crystal, symmetry, system, functional, computed E_g [eV], experiment
HfZrSe2Te2, P2/m, "two-dimensional crystal, number of layers: 1", r2SCAN+D3(BJ), 0.00, -
Ca2Si2As2PBr3, Cm, -, LDA, 0.00, -
rock-salt PbTe, Fm-3m, "(110) surface, 11.4 Å film", HSE06@PBE, 0.55, "bulk PbTe (NaCl type, Fm-3m): band gap = 0.29 eV (at L)"
scheelite SrWO4, I41/a, "(001) surface, 11.8 Å film", HSE06@PBE, 6.19, -
B3 beryllium telluride, -, "(110) face, 11.9 Å thick film", HSE06, 2.38, bulk BeTe (F-43m): band gap = 2.8 eV
W2MoSi6, C222, "(001) surface, 6.6 Å film", PBEsol, 0.00, -
CaNiZnP2, I-4m2, "(100) face, 5.8 Å thick film", PBE, 0.00, -
In2O3, C2/m, "(100) surface, 5.8 Å film", HSE06@PBE, 2.09, "bulk In2O3 (cubic bixbyite, Ia-3): optical gap = 3.75 eV"
CdZn2Se3, P3m1, "(11-20) surface, 6.2 Å film", HSE06@PBE, 2.56, -
zinc zirconate, R3c, "(11-20) face, 10.6 Å thick film", PBEsol, 3.08, -
hcp scandium, P63/mmc, "(10-11) face, 5.0 Å thick film", r2SCAN, 0.00, "bulk Sc (P63/mmc): band gap = 0 eV (a metal, no gap)"
Sn3S2Se4, R3, -, PBE+D3(BJ), 0.61, -
InGaAlAs3, P3m1, "(11-20) face, 4.2 Å thick film", LDA, 1.72, -
SiGeO4, I41md, -, HSE06@PBE, 5.12, -
TaN, P63/mmc, -, PBE, 0.00, "TaN (ε, hexagonal, P-62m): band gap = 0 eV (a metal, no gap)"
CrB2, -, "(11-20) film, about 7 Å thick", r2SCAN, 0.00, -
rock-salt NaF, Fm-3m, "(001) surface, 11.4 Å film", r2SCAN, 6.66, bulk NaF (Fm-3m): band gap = 11.0 eV
NaAgPdH4, I-4m2, -, PBE, 0.17, -
InScGa2O6, R3, -, HSE06+D3(BJ)-ATM, 4.52, -
magnesium sulfide, -, "(001) slab, around 10 angstroms thick, outermost magnesium swapped out for calcium", PBE, 2.60, -
WRuO4, -, "(010) slab, thickness ≈ 14 Å, indexed as {110} in the underlying tetragonal cell", r2SCAN+SOC, 0.00, -
Al2Ga2P3As, Amm2, -, PBEsol0, 2.64, -
Si2GeO6, C2, -, PBE0@PBE, 7.47, -
AuAl, -, "(001) slab, slab thickness of about 12 Å", PBEsol, 0.00, -
Ru4Te5Se3, R3, -, PBE0, 1.55, -
CdHgZnTe3, Imm2, "(010) face, 4.6 Å thick film", LDA, 1.49, -
SnGeBi4Te8, Cm, "two-dimensional crystal, 2-layer-thick film", LDA, 0.00, -
3C-aluminum nitride, -, "(110) face, 6.2 Å thick film", MS2, 2.78, "bulk AlN (zincblende, F-43m): band gap = 5.4 eV (indirect)"
sulvanite-type Cu3TaS4, P-43m, -, HSE06, 2.98, "optical gap = 2.7 eV (at an unstated temperature, by optical absorption)"
Sr2CuO3, Immm, "(010) surface, 4.0 Å film", PBE, 0.00, "bulk Sr2CuO3 (single-chain cuprate, Immm): band gap = 1.5 eV"
CdI2-type nickel dioxide, -, "two-dimensional crystal, number of layers: 1", LDA, 1.18, -
Ba2SrPbO, P4/mmm, -, r2SCAN, 0.00, -